Computed values

Within HSE06, lanthanum iron fluoride (LaFeF6) (Fm-3m, no. 225) (biaxially strained by +1.6% in the (110) plane) is found to have a theoretical density of 3.249 g cm⁻³, a ⟨d_NN⟩ of 1.992 Å, a d_min(Fe–first shell) of 1.937 Å, a maximum first-shell bond length around iron of 1.962 Å and an out-of-plane strain ε_⊥ for the (110) orientation of -1.579 %. Within r2SCAN, Ge3Si (P3m1) is found to have a lattice parameter a of 3.959 Å, a lattice parameter c of 13.01 Å, a theoretical density of 4.627 g cm⁻³ and a ⟨d_NN⟩ of 2.422 Å. Ir2InGe (P4/mmm) was studied in r2SCAN, where its formation enthalpy equals -0.12 eV/atom. gallium selenide (GaSe) (Pnnm, no. 58) was studied in evGW0@PBEsol, where its calculated bandgap energy equals 2.15 eV. In experiments on GaSe (P-6m2), the band gap is 2.0 eV (300 K).